Computed values

FeSc$_3$O (space group #221), (111)-plane biaxial strain: -1% / r²SCAN / volume: 16.3 Å³/atom
Ag$_2$LaSrP$_2$ (space group #164) / PET-OMAD-S (machine-learned potential) / volume: 22.3 Å³/atom
TaSe2 (space group R-3m), +1% biaxial strain in the (0001) plane / HSE06+D3(BJ) / volume: 21.0 Å³/atom [measured: unstrained TaSe2 (P63/mmc): volume = 21.67 Å³/atom (diffraction)]
FeLiF$_4$ (space group #65), -0.8% uniaxial strain parallel to [100] / HSE06 / volume: 11.0 Å³/atom
FeRbF$_6$ (space group #166) / vdW-DF2 / volume: 15.8 Å³/atom
Au$_2$BaSiTe$_3$Se (space group #1), -1.6% uniaxial strain parallel to [100] / r²SCAN / volume: 32.1 Å³/atom
Nb$_2$BiKO$_6$ (space group #99) / HSE06 / volume: 13.3 Å³/atom
Bi$_4$SeTe$_5$ (space group #12) / rev-vdW-DF2 / volume: 33.8 Å³/atom